| Compound | Symmetry | System | Functional | Remark | Result | observed |
|---|---|---|---|---|---|---|
| ordered KZr0.5Ti0.5O3 | Cm | +0.8% strain applied along the [100] axis | WC | - | calculated band gap 2.19 eV | - |
| ordered Li0.5Na0.5AlSe2 | Fmm2 | - | M06-SX | - | calculated band gap 3.08 eV | - |
| Hf3ZrS8 | R-3m | +1.2% uniaxial strain along [1-100] | SCAN0 | - | calculated minimum direct band gap 2.715 eV | - |
| AlCo2Ge | Fm-3m | - | PBEsol | - | V/N 11.4 A^3/atom | - |
| CrIr3 | Pm-3m | -0.75% uniaxial strain along [111] | OFR2 | - | calculated band gap 0.00 eV | - |
| Ga3B5N6As2 | Pmm2 | - | rev-vdW-DF2 | - | calculated density 3.804 g cm⁻³; average nearest-neighbour interatomic distance 1.625 Å; length of lattice vector a 2.868 Å; b-axis lattice constant 6.387 Å; c-axis lattice parameter 11.85 Å; average distance from the Ga site to its first coordination shell 1.800 Å | - |
| ordered Hf0.8Zr0.2S1.2Se0.8 | P3m1 | - | r2SCAN | - | mh* (harmonic average over directions) 0.340 m_0 | - |
| W3Ta | Immm | (100) in-plane biaxial strain of -1.5% | r2SCAN | - | DOS near EF (about ±0.2 eV) 0.345 states/eV per atom; mean Fermi velocity ⟨vF⟩ 8.143 10⁵ m/s; E_strain 12.78 meV per atom; ⟨σ∥⟩ (tension positive) -8.514 GPa | - |
| silicon dioxide | P6322 | -1.6% strain applied along the [11-20] axis | TASK | - | calculated minimum direct band gap 8.667 eV | unstrained SiO2 (P42/mnm): optical gap 8.75 eV (single crystal, 290 K, optical absorption threshold) |
| A15 tantalum metal | - | - | SevenNet-l3i5 (machine-learned potential) | - | bulk modulus B0 178 GPa | Ta (phase not stated): bulk modulus 200 GPa (measurement temperature between 1 and 300 K) |
| ordered In0.8Al0.2P0.4Sb0.6 | C2 | sheared by +1.8% between the [001] and [010] axes | r2SCAN | - | mh* (harmonic average over directions) 0.115 m_0; E_strain 1.129 meV per atom; σ_shear 0.673 GPa | - |
| SrLi2Se2 | C2/c | - | HSE06 | doubtful: it includes the strain energy of another functional's geometry | heat of formation -1.63 eV/atom | - |